First-principles data

WC gives rhombohedral N3 Na1 [R-3m] an electron band mass of 1.49 m_0.
DFT-r2SCAN gives δ-Ni2Al3 a density of states N(E) averaged over approximately EF ± 0.2 eV of 0.236 states/eV per atom, an intraband plasma frequency ωp (isotropic average) of 5.376 eV, an unscreened plasma energy in the basal plane of 5.774 eV, an intraband plasma frequency ωp (E ∥ c) of 4.475 eV, a product of resistivity and electron mean free path, averaged over directions of 14.30 10⁻¹⁶ Ω m² and an in-plane ρλ product of 12.35 10⁻¹⁶ Ω m².
DFT-r2SCAN gives trigonal ordered Si0.5Ge0.5 [P-3m1] (+1.2% [0001] uniaxial strain) an average transverse strain of -0.157 %.
GW (G0W0 from PBE) predicts that Li2O [Fm-3m] has a calculated bandgap energy of 7.34 eV. In experiments on it, the optical gap is 6.6 eV (optical absorption).
DFT-PBEsol gives cubic La1 Se1 [Fm-3m] (constrained to the LaTe lattice) (remark: doubtful) a room-temperature resistivity of 47.8 uOhm cm. As measured, unstrained La1 Se1 (NaCl type, Fm-3m) has a resistivity of 50 μΩ cm.
rSCAN predicts that hexagonal Tl [P6_3/mmc] has a density of states N(E) averaged over approximately EF ± 0.2 eV of 0.424 states/eV per atom and a mean Fermi speed of 11.34 10⁵ m/s.
DFT-PBE gives ZrTi3N2 [Amm2] an average volume per atom of 13.4 Å^3/atom.
DFT (LDA) gives rhombohedral Al1 B1 N2 [R3m] an average volume per atom of 8.0 Å^3/atom.
GLLB-SC predicts that fluorite CdF2 has a harmonic mean of the directional hole effective masses of 1.042 m_0.
optB88-vdW predicts that matlockite-type CaFCl (+3% (001) biaxial strain) has a strain energy of 8.329 meV atom⁻¹ and a half-trace of the in-plane stress tensor (compression negative) of 2.468 GPa.
PBE+D3 predicts that hexagonal Li3P [P6_3/mmc] (+1% (11-20) biaxial strain) has an electron band mass of 0.30 m_0.
HSE06@PBE predicts that GaAlSb2 [P-4m2] (+1.2% biaxial strain in the (001) plane) has a calculated minimum vertical band gap of 0.909 eV.